Within PET-OMat-S (machine-learned potential), BeZn4S4Se (space group Imm2) is found to have a heat of formation of -0.81 eV/atom.
BaPPd (space group P6₃/mmc) (cell parameters taken from BaCuP) was studied in r2SCAN, where its bulk resistivity at room temperature equals 31.1 μΩ cm.
Within r2SCAN, Cu2Al2S3Te (space group C2) (+0.75% biaxial strain in the (100) plane) is found to have an E_strained − E_unstrained of 0.641 meV per atom and a half-trace of the in-plane stress tensor (compression negative) of 0.655 GPa.
SSe₇V₂W₂ (space group P3m1) was studied in rVV10, where its calculated bandgap equals 0.00 eV.
Within PBEsol, CsKPb2O3 (space group C2) is found to have an effective mass of electrons of 0.51 m_e.
ordered In₁.₅Al₀.₅S₃ (space group Cm) (shear strain of +2.4% between the [100] and [010] directions) was studied in DD-r2SCANH (remark: doubtful: the cells may differ in a second way, such as a distortion that only some of them made, so their differences needn't come from the stated change), where its calculated minimum vertical band gap equals 2.297 eV.
Within PET-OMat-S (machine-learned potential), CdHgSb₄Sn₂ (space group I4̄) is found to have a VRH shear modulus G of 12.47 GPa, a Hill-averaged Young's modulus of 33.65 GPa, an elastic modulus C11 of 46.34 GPa, an elastic modulus C12 of 33.07 GPa, an elastic modulus C13 of 32.70 GPa and an elastic modulus C33 of 45.28 GPa.
Within r2SCAN, LaSF (space group P-6m2) is found to have a lowest zone-center optical phonon frequency (negative if imaginary) of 131.2 cm-1, a directionally averaged lattice thermal conductivity κL at room temperature of 6.966 W/m·K, a κ_lat ⊥ c at room temperature of 6.974 W/m·K, a c-axis component of the lattice thermal conductivity tensor at room temperature of 6.950 W/m·K and an average κL at room temperature (isotopically pure) of 6.973 W/m·K.
AuSbSr₂ (space group Fm3̄m) was studied in PBEsol+D3, where its volume equals 29.0 A^3/atom.
Within TM, ordered Rb₂Te₀.₅Se₀.₅ (space group P4/mmm) is found to have an effective mass of electrons of 0.32 m_e.
Ga₂TaV (space group Amm2) (+0.8% equibiaxial strain in (001)) was studied in rev-vdW-DF2, where its N(E) within ~0.2 eV of EF equals 0.360 states/eV per atom and its average Fermi velocity equals 3.308 10⁵ m/s.
Mn5As (space group Cmmm) was studied in PBEsol (remark: doubtful), where its bulk modulus equals 208 GPa.
wurtzite CdSe (space group P6₃mc) was studied in PBEsol+D3(BJ), where its volume equals 27.1 A^3/atom. In the lab, it shows a volume of 28.05 Å³/atom (diffraction).
ClH₂HgN (space group Pmma) (+1% axial strain in the [010] direction) was studied in r2SCAN+rVV10, where its E_strained − E_unstrained equals 0.069 meV per atom and its uniaxial stress (+ tensile, − compressive) equals 0.172 GPa.
Within PBEsol, Ga3SeS (space group P2/m) is found to have a heat of formation of -0.35 eV/atom.
Al₃AsPSb (space group C222) (-1% axial strain in the [010] direction) was studied in r2SCAN, where its volume equals 24.0 A^3/atom.
SSe₄Sn₂Zn₃ (space group R3m) was studied in PBEsol (remark: doubtful: differences from other cells or methods may come from unequal k-meshes, smearings or other settings), where its lowest zone-center optical phonon frequency (negative if imaginary) equals 33.11 cm-1.
Within r2SCAN, I₄KNaTl₂ (space group P2/m) (-3% axial strain in the [100] direction) is found to have a lowest zone-center optical phonon frequency (negative if imaginary) of 20.59 cm-1, a one-third of the trace of the high-frequency dielectric tensor of 3.892 and a mean long-wavelength refractive index of 1.973.
hexagonal Ga2S3 (space group P61) (-2% biaxial strain in the (0001) plane) was studied in r2SCAN (remark: doubtful: two programs disagree under PBEsol), where its average nearest-neighbour interatomic distance equals 2.241 Å, its d_min(Ga–first shell) equals 2.194 Å and its d_max from Ga to its first coordination shell equals 2.331 Å.
Within HSE06, GaInO₆Sc₂ (space group P3̄m1) (-2% axial strain in the [0001] direction) is found to have a calculated bandgap of 3.75 eV.
hcp Rh (under 12 GPa) was studied in PBEsol, where its bulk resistivity at room temperature equals 6.7 μΩ cm. In the lab, Rh (phase not stated) at ambient pressure shows a resistivity of 4.3 μΩ cm (293 K, soft).
AuCu (space group Pm3̄m) was studied in r2SCAN+D3(BJ)-ATM, where its N(E) within ~0.2 eV of EF equals 0.272 states/eV per atom, its average Fermi velocity equals 13.10 10⁵ m/s and its total energy with respect to the I41/amd structure equals -15.31 meV per atom.
BiSbSe₂Te (space group P2₁/m) was studied in r2SCAN+D3(BJ), where its heat of formation equals -0.28 eV/atom.
Au₄Hf (space group I4/m) (+1% axial strain in the [001] direction) was studied in PBEsol, where its volume equals 17.4 A^3/atom.
Within PBEsol, AuCu₃Sb₈ (space group C2/m) is found to have a volume of 23.3 A^3/atom.
Within r2SCAN+D3(BJ)-ATM, CdSiS3 (space group R-3) (remark: doubtful: it includes the strain energy of another functional's geometry) is found to have a heat of formation of -0.69 eV/atom.
BaBrO₆RbSr (space group R3m) (cell parameters taken from RbBaSrO₆I) was studied in PBEsol (remark: doubtful: two programs disagree under PBEsol), where its calculated bandgap equals 0.93 eV.
As₂HfRh₂Zr (space group R3m) was studied in evGW0@r2SCAN, where its calculated minimum vertical band gap equals 1.321 eV.
Within PBEsol, LiNaAl2S4 (space group I-4) (on the lattice of LiAgAl2S4) is found to have a lowest zone-center optical phonon frequency (negative if imaginary) of 87.89 cm-1, a one-third of the trace of the high-frequency dielectric tensor of 4.264, a mean long-wavelength refractive index of 2.065 and a birefringence (ne − no) of 0.053.
Within MACE-MPA-0 (machine-learned potential), Al₅Rh₃Ru₂ (space group P4/mmm) (remark: without LO-TO splitting) is found to have a highest phonon wavenumber at q = 0 (without LO–TO splitting) of 359 cm-1.
Within SG4, MgN₂Zr (space group I4₁/amd) is found to have a heat of formation of -1.44 eV/atom.
Al4CO4 (space group Cmc21) (+2% uniaxial strain along [010]) was studied in PBEsol+D3(BJ), where its one-third of the trace of the high-frequency dielectric tensor equals 3.343 and its mean long-wavelength refractive index equals 1.829. Experimentally, unstrained Al4CO4 (orthorhombic) has a refractive index of 1.985 (at 589 nm, least principal value).